When copper (Cu) ((001) biaxial strain, ε = +1.6%) is calculated with MEAM (force field), the atomic volume is 12 Å^3/atom. Experiment gives unstrained Cu (Fm-3m) a volume of 11.81 Å³/atom (diffraction).
When Hf₂PbBaO₆ (P4/mmm) ((001) biaxial strain, ε = -1.6%) is calculated with r2SCAN+SOC, the atomic volume is 14 Å^3/atom.
We ran PBEsol on ordered Sn₀.₅Ge₀.₅O₂ (Pmn2₁) (ε_[100] = +1.5%, uniaxial) and found that its electron effective mass is 0.18 m_e.
When In3P2As (I-4m2) is calculated with GFN1-xTB (tight binding), the wavenumber of the lowest-lying optical phonon at the Brillouin zone centre (negative if imaginary) is 36.74 cm⁻¹.